FeNi$_{2}$Ge [No. 123] ((001) in-plane biaxial strain of -2%) was studied in GGA-PBEsol (remark: not the ground state), where its perpendicular strain ε$_{⊥}$ along the (001) normal equals 1.917 %.
Experiment gives unstrained CdCr2S4 (Fd-3m) an optical gap of 1.57 eV (optical absorption edge at room temperature). spinel cadmium chromium sulfide [No. 227] ((001) in-plane biaxial strain of -0.5%) was studied in HSE, where its computed energy band gap equals 1.95 eV.
VW$_{2}$NbS$_{8}$ [No. 25] (uniaxial [100] strain of +1%) was studied in PBE+D3(BJ), where its density of states within about 0.4 eV of the Fermi energy equals 0.304 states/eV per atom, its degree of spin polarisation around E$_{F}$ equals -15.32 %, its strain energy E$_{s}$ equals 0.954 meV per atom and its uniaxial stress σ (positive in tension) equals 1.908 GPa.
silicon carbide (SiC) [No. 38] ((001) in-plane biaxial strain of +2%) was studied in non-SCC DFTB (tight binding), where its lowest ω$_{opt}$(Γ) (< 0 if imaginary) equals 243.2 cm⁻¹.
Experiment gives unstrained CuAl0.5Ga0.5O2 (alloy, R-3m) a band gap of 2.84 eV (optical absorption). Within PBE0, Cu2GaAlO4 [P-3m1] (+2% biaxial strain in the (0001) plane) is found to have a computed energy band gap of 3.32 eV.
Within GGA-PBE, paramelaconite (Cu$_{4}$O$_{3}$) ((001) in-plane biaxial strain of -4.5%) is found to have a magnetic moment per atom of 0.14 μ_B/atom.
Within GGA-PBEsol, SMoO$_{6}$ [No. 11] is found to have a mean distance between the sulfur site and the 5 closest atoms of 1.633 Å.
Within MACE-MPA-0 (machine-learned potential), rutile ruthenium(IV) oxide is found to have a relative total energy (Pa$\bar{3}$ phase taken as zero) of -113.5 meV per atom.
Ba$_{2}$PbSnO$_{6}$ [No. 123] was studied in revPBE+D3(BJ) (remark: doubtful), where its density of states within about 0.2 eV of the Fermi energy equals 0.073 states/eV per atom.
Within r²SCAN, MoRu [No. 187] (uniaxial [11$\bar{2}$0] strain of +1%) is found to have a density of states within about 0.2 eV of the Fermi energy of 0.841 states/eV per atom and a mean Fermi velocity ⟨v$_{F}$⟩ of 5.222 10⁵ m/s.
Within r2SCAN+rVV10, Ta4Nb4As3P5 [Pm] (+0.8% uniaxial strain along [100]) is found to have a density of states within about 0.4 eV of the Fermi energy of 0.202 states/eV per atom.
When W (Im-3m) is measured, the longitudinal speed of sound is 5410 m/s, the transverse speed of sound is 2.89 km/s (polycrystal, 295 K) and the Debye temperature is 384 K (from elastic constants). bcc tungsten was studied in SevenNet-0 (machine-learned potential), where its isotropic aggregate V$_{P}$ equals 4.266 km s⁻¹, its v$_{t}$ (polycrystal) equals 1.291 km s⁻¹ and its Debye temperature derived from elastic moduli equals 173.0 K.